Relaxed structures from a DFT study of InP (F-43m) with Al on 6.25% of the In sites (1.2×10²¹ cm⁻³); periodic array of neutral dopants, at the undoped r2SCAN+rVV10 lattice

They can include metastable forms, forms that only their symmetry keeps from distorting, and reference structures, such as a clean host or a free molecule. Many lattices were held, and may come from another functional.

A doped cell (AlIn15P16), relaxed in r2SCAN on the undoped crystal's lattice:
{"group": "I-43m", "cell": {"a": 11.771}, "sites": [["Al", "2a", 0, 0, 0], ["In", "6b", 0, 0, 0.5], ["In", "24g", 0.0003, 0.2476, 0.7524], ["P", "8c", 0.1177, 0.1177, 0.1177], ["P", "24g", 0.1244, 0.3739, 0.3739]]}
